Simulation summary

ZnPt<sub>5</sub> in C2/m / PBEsol / Debye characteristic temperature from elastic data 265.6 K
TaZn2Al in P4/mmm / PBEsol / calculated energy band gap 0.00 eV
WSi5C6 in P3m1 / WC / density of states within about 0.4 eV of the Fermi energy 0.179 states/eV per atom
NbPtSi<sub>2</sub> in P4/nmm / HSE12s / average volume per atom 15.0 Å³/atom
Sc<sub>2</sub>InGaN<sub>4</sub> in R3m, [0001] axis strained uniaxially by +0.8% / PET-OMAD-S (machine-learned potential) / strain energy 0.697 meV/atom / uniaxial stress (+ tensile, − compressive) 2.589 GPa
Ca2NiAuN in P4/mmm / SevenNet-l3i5 (machine-learned potential) / elastic constant C<sub>44</sub> 21.73 GPa / Poisson's ratio (Voigt–Reuss–Hill average) 0.302 / polycrystalline longitudinal sound velocity 4.051 km s⁻¹ / polycrystalline shear wave velocity 2.157 km s⁻¹ / Debye characteristic temperature from elastic data 269.9 K
BeGa2Te3Se in P1 / OFR2 / average volume per atom 26.5 Å³/atom
Ba<sub>2</sub>Bi<sub>3</sub> in Immm, +2% (001) biaxial strain / PBEsol / calculated energy band gap 0.00 eV [lab value: unstrained Ba2Bi3 (Immm): band gap 0 eV (a metal, no gap)]
SnNb<sub>2</sub>O<sub>6</sub> in C2/c / PBEsol / lowest optical-branch frequency at the BZ center (negative for an imaginary mode) 62.38 cm^-1
Ba<sub>3</sub>Hf<sub>2</sub>TiP<sub>6</sub> in C2/m / PET-MAD-S 1.6 (machine-learned potential) / polycrystalline shear wave velocity 2.948 km s⁻¹ / Debye characteristic temperature from elastic data 337.0 K
PdZn<sub>5</sub> in P-62m / r2SCAN+D3(BJ)-ATM / ΔE<sub>f</sub> -0.25 eV per atom
Li<sub>2</sub>SrSnTe<sub>4</sub> in I-42m / r2SCAN / hole effective mass (harmonic mean over directions) 0.506 m0 / maximum phonon frequency at Γ (simulation cell) 301.9 cm^-1